Computed values

r2SCAN meta-GGA gives Nb2Co3Si in P6_3/mmc a maximum local magnetic moment of 0.04 μ_B and a magnitude of the spin polarization at the Fermi level of 8 %.
r2SCAN+rVV10 gives CaIrSi in P4/nmm a formation energy from the elements of -0.86 eV per atom.
GGA-PBE predicts that GaCrSe2 in R-3m has a formation energy from the elements of -0.39 eV per atom.
optB86b-vdW gives PtTeI8 in C2 an average volume per atom of 37.5 Å³ per atom.
GGA-PBE predicts that B2O3 in I2_13 (treated as non-magnetic) has an average volume per atom of 16.5 Å³ per atom. Measurements on B2O3 (P3121) find a volume of 9.05 Å³/atom (diffraction).
r2SCAN+rVV10 gives CuCoO3 in R-3 an average volume per atom of 8.9 Å³ per atom.
r2SCAN meta-GGA gives EuTa2B6 in Immm a magnetization M of 0.00 Bohr magnetons per atom.
r2SCAN meta-GGA predicts that CaNi6Be6 in I4/mmm has a formation energy from the elements of -0.31 eV per atom.
r2SCAN+D4 predicts that Si3(NH3)H3NBr6 in P1 has a density ρ of 2.71 g/cm3 and a signed distance to the hull of all other phases (positive above) of 74 meV per atom.
r2SCAN meta-GGA predicts that Rb3P in P6_3/m has a formation energy from the elements of -0.27 eV per atom.
HSE06 hybrid DFT gives NaOH in I4_1md a calculated band gap Eg of 5.23 eV.
r2SCAN+U gives NaCrTc2O6 in R3 a calculated Eg^dir of 1.54 eV.
HSE06 hybrid DFT gives CaSiN2 in P2_12_12_1 a calculated Eg^dir of 4.64 eV. In the lab, CaSiN2 (Pbca) shows an optical gap of 4.5 eV (at an unstated temperature, by diffuse reflectance).
r2SCAN+D4 gives ScTeBr in Pmmn a magnetization M of 0.00 Bohr magnetons per atom.
r2SCAN meta-GGA gives FeNiB2 in I4_1md a magnetization M of 0.00 Bohr magnetons per atom.
r2SCAN meta-GGA gives AgScS2 in R3m an average volume per atom of 20.9 Å³ per atom.
r2SCAN+U predicts that Rb2HgCrF4 in I4/mmm has a magnetization M of 0.00 Bohr magnetons per atom.
r2SCAN meta-GGA predicts that anti-Ruddlesden–Popper Ca4As2O in I4/mmm has a high-frequency dielectric constant ε∞ (r2SCAN) of 6.93.
r2SCAN+U predicts that Sr2Mn2O5 in Ama2 has a formation energy from the elements of -2.57 eV per atom.
PBE force theorem gives Mn2Co3NiGe2 in I-42d (transition: Curie) a paramagnetic Curie temperature θp (force theorem) of 928 K, a spin-wave bandwidth (magnetic force theorem) of 538 meV and a spin-wave stiffness D from the magnetic force theorem of 469 meV Å².
r2SCAN meta-GGA predicts that InAl3O6 in R32 has an average volume per atom of 9.5 Å³ per atom.
r2SCAN+U predicts that MoCl3 in P-31m has a maximum local magnetic moment of 2.17 μ_B, a μ0M of 0.00 T and an energetic preference for ferromagnetism over the lowest-lying alternative ordering of -1.7 meV per magnetic atom.
r2SCAN+U gives Cs3NiO2(O2)2 in P-1 a signed distance to the hull of all other phases (positive above) of 16 meV per atom.
r2SCAN+rVV10 predicts that K3AuHg2Pb2 in C2/m has a bulk modulus B of 19 GPa.